DFT results

PBE+D3(BJ) gives Ga₄Te₃Se [No. 156] ((0001) plane strained biaxially by +0.75%) a volume per atom of 28.9 Å^3/atom.
r2SCAN predicts that potassium tantalum niobium selenide (K₆TaNbSe₈) [No. 146] has a volume per atom of 32.6 Å^3/atom.
PBE predicts that Na₂FBr [No. 59] has a volume per atom of 20.3 Å^3/atom.
PBEsol gives TaSi2 [I4/mmm] a volume per atom of 14.4 Å^3/atom. Measurements on TaSi2 (P6422) find a volume of 14.47 Å³/atom (diffraction).
PBE gives NbV [Cmmm] a volume per atom of 15.9 Å^3/atom.
PBE predicts that V₂CoBC [No. 58] has a volume per atom of 9.2 Å^3/atom.
PBE gives BaSrGe₂S₆ [No. 187] a volume per atom of 23.6 Å^3/atom.
r2SCAN predicts that indium yttrium aluminum nitride (In₂YAlN₄) [No. 42] has a volume per atom of 14.6 Å^3/atom.
MACE-MPA-0+D3(BJ) (machine-learned potential) predicts that magnesium tin oxide (MgSnO₂) [No. 99] (P = 2 GPa) has a volume per atom of 16.3 Å^3/atom.
GFN1-xTB (tight binding) predicts that Si5Ge2Sn3 [Cm] (+1% biaxial strain in the (001) plane) has a volume per atom of 25.4 Å^3/atom.
PBE predicts that ZnCdAl4O8 [F-43m] has a volume per atom of 10.3 Å^3/atom.
PBE gives Ba2ZrTiO6 [Fm-3m] a volume per atom of 14.0 Å^3/atom.
LDA gives magnesium zinc oxide (Mg₂ZnO₃) [No. 164] (+0.8% uniaxial deformation along [1-100]) a volume per atom of 9.4 Å^3/atom.
r2SCAN predicts that PtCuAl₂ intermetallic [No. 99] has a volume per atom of 14.3 Å^3/atom.
PBE gives yttrium cobalt nickel phosphide (Y₂CoNi₂P₅) [No. 72] a volume per atom of 14.8 Å^3/atom.
rev-vdW-DF2 gives Te [No. 12] (remark: doubtful: it relaxed to a cell whose proportions differ from the given one's by over 8%) a volume per atom of 33.5 Å^3/atom. In the lab, Te (P3121) shows a volume of 33.99 Å³/atom (diffraction).